[r2SCAN+rVV10] orthorhombic Mg2BO3F (Pnma): mean atomic volume = 10 A^3/atom [measured: volume 9.69 Å³/atom (diffraction)]
[r²SCAN] pyrite-type magnesium ditelluride (Pa-3): mean atomic volume = 30 A^3/atom [measured: volume 28.89 Å³/atom (diffraction)]
[r²SCAN] tetragonal BeGeP2 (I-42d): mean atomic volume = 18 A^3/atom
[r²SCAN] tetragonal AlMg (I41/amd): mean atomic volume = 19 A^3/atom
[r2SCAN+rVV10] tetragonal In2Zn5Te8 (I-4m2): mean atomic volume = 31 A^3/atom
[r²SCAN] tetragonal Cr2ThSi2 (I4/mmm): mean atomic volume = 18 A^3/atom
[r²SCAN] tetragonal AgCoHf4 (P4/mmm): mean atomic volume = 19 A^3/atom
[r2SCAN+rVV10] KSnCl3 (Pm-3m): mean atomic volume = 33 A^3/atom
[r²SCAN] rhombohedral Ba2PCl (R-3m): mean atomic volume = 36 A^3/atom [measured: volume 35.15 Å³/atom (diffraction)]
[r2SCAN+rVV10] MgMo3S4 (P-1): mean atomic volume = 18 A^3/atom
[r²SCAN] tetragonal ZnAg2SiTe4 (I-42m): mean atomic volume = 30 A^3/atom
[r²SCAN] orthorhombic MnGeO3 (manganese metagermanate) (Pnma): mean atomic volume = 10 A^3/atom [measured: MnGeO3 (Pbca): volume 12.20 Å³/atom (diffraction)]
[r²SCAN] rhombohedral NaBO2 (sodium metaborate) (R-3c): mean atomic volume = 11 A^3/atom [measured: volume 11.08 Å³/atom (diffraction)]
[r²SCAN] cubic BiPtLi (F-43m): mean atomic volume = 21 A^3/atom
[r²SCAN] rock-salt ScS (Fm-3m): mean atomic volume = 18 A^3/atom [measured: volume 17.23 Å³/atom (diffraction)]
[PBEsol] tetragonal InVTi2 (P4/mmm): mean atomic volume = 17 A^3/atom
[r2SCAN+U] monoclinic NiCaSi2O6 (C2/c): mean atomic volume = 11 A^3/atom [measured: volume 10.88 Å³/atom (diffraction)]
[r²SCAN] cubic AlMnCo2 (Fm-3m): mean atomic volume = 11 A^3/atom
[r²SCAN] pyrite-type silica: mean atomic volume = 7 A^3/atom [measured: SiO2 (P3221): volume 13.03 Å³/atom (diffraction)]
[rev-vdW-DF2] trigonal Ge3TeSe2 (P3m1): mean atomic volume = 24 A^3/atom
[r2SCAN+rVV10] orthorhombic Ru3Sm2Ge5 (Ibam): mean atomic volume = 18 A^3/atom [measured: Ru3Sm2Ge5 (P4/mnc): volume 17.42 Å³/atom (298 K, diffraction)]
[r²SCAN] hexagonal Nb5Si3 (pentaniobium trisilicide) (P63/mcm): mean atomic volume = 16 A^3/atom [measured: Nb5Si3 (I4/mcm): volume 16.03 Å³/atom (diffraction)]
[r²SCAN] trigonal Sr2GeO4 (strontium orthogermanate) (P-3m1): mean atomic volume = 17 A^3/atom
[r²SCAN] tetragonal ScAsTe (P4/nmm): mean atomic volume = 22 A^3/atom